When Sr4Cd3Si5 (strontium cadmium silicide) (P-6m2) is calculated with r2SCAN, the E_f is -0.4 eV atom⁻¹. We ran r2SCAN on BaCrN2 (barium chromium nitride) (Cmce) and found that its E_f is -1.0 eV atom⁻¹. We ran HSE06 on Cu2MgSiTe4 (I-4) and found that its E_f is -0.4 eV atom⁻¹. We ran HSEsol on Ag5S4Sb (Cc) and found that its E_f is -0.2 eV atom⁻¹. When Suzuki-type Cl8MgNa6 is calculated with r2SCAN, the E_f is -2.1 eV atom⁻¹. We ran r2SCAN on RhAs2O6 (P42/mnm) and found that its E_f is -1.0 eV atom⁻¹. When Sc4Ir7Ge6 (Im-3m) is calculated with r2SCAN, the E_f is -0.9 eV atom⁻¹. When CdCN2 (R-3m) is calculated with r2SCAN, the E_f is 0.0 eV atom⁻¹. As measured, LiCaN (Pnma) has a formation enthalpy of -0.749 eV/atom (powder, high-temperature oxide melt drop solution calorimetry). We ran r2SCAN on LiCaN (lithium calcium nitride) (Pnma) and found that its E_f is -0.8 eV atom⁻¹. We ran r2SCAN on ScZr2In intermetallic (I4/mmm) and found that its E_f is -0.3 eV atom⁻¹. We ran r2SCAN on AsO3Sc (R3m) and found that its E_f is -2.5 eV atom⁻¹. When TmZr2Pb intermetallic (Cmcm) is calculated with r2SCAN, the E_f is -0.4 eV atom⁻¹. We ran r2SCAN+rVV10 on CdOPPr (R-3m) and found that its E_f is -1.9 eV atom⁻¹. We ran r2SCAN on ErZn2 intermetallic (Imma) and found that its E_f is -0.5 eV atom⁻¹. We ran r2SCANh on HgKO9P3 (P212121) and found that its E_f is -2.1 eV atom⁻¹. When AlO4SiTl (P21/c) is calculated with r2SCAN, the E_f is -2.7 eV atom⁻¹. We ran r2SCAN on CaCo3V4O12 (calcium cobalt vanadium oxide) (Im-3) and found that its E_f is -2.3 eV atom⁻¹. When Al4SnO8 (C2/m) is calculated with r2SCAN, the E_f is -3.0 eV atom⁻¹. When full-Heusler HfInPd2 is calculated with r2SCAN, the E_f is -0.7 eV atom⁻¹. We ran r2SCAN on MgCdTe2 (I-42d) and found that its E_f is -0.8 eV atom⁻¹. When AgCuAl2S4 (silver copper aluminum sulfide) (I-42m) is calculated with r2SCAN+rVV10, the E_f is -0.9 eV atom⁻¹. We ran r2SCAN+rVV10 on Br2Co2SeTe (Pmm2) and found that its E_f is -0.3 eV atom⁻¹. We ran r2SCAN on RbScO2 (rubidium scandium oxide) (R-3m) and found that its E_f is -2.9 eV atom⁻¹. We ran r2SCAN on Zr2AlSi (zirconium aluminum silicide) (Amm2) and found that its E_f is -0.8 eV atom⁻¹. When Cu2GaAlO4 (P-3m1) is calculated with r2SCAN, the E_f is -1.9 eV atom⁻¹. We ran r2SCAN+rVV10 on Be2Ge2As3P (C2) and found that its E_f is -0.3 eV atom⁻¹. When PrSbTe (P4/nmm) is calculated with r2SCAN+rVV10, the E_f is -1.4 eV atom⁻¹. We ran r2SCAN+rVV10 on Sc2SbTe (P63/mmc) and found that its E_f is -1.3 eV atom⁻¹. We ran r2SCAN on BBaCuGdO5 (P4bm) and found that its E_f is -2.7 eV atom⁻¹. In experiments on NiBi (P63/mmc), the formation enthalpy is -7.8 kJ/mol, or -0.0404 eV/atom. When NiAs-type nickel bismuthide (P63/mmc) is calculated with PBEsol, the E_f is -0.1 eV atom⁻¹. We ran r2SCAN on CaGd4O7 (calcium gadolinium oxide) (C2/m) and found that its E_f is -3.6 eV atom⁻¹. We ran r2SCAN on SmRuC2 (samarium ruthenium carbide) (Cmcm) and found that its E_f is -0.3 eV atom⁻¹.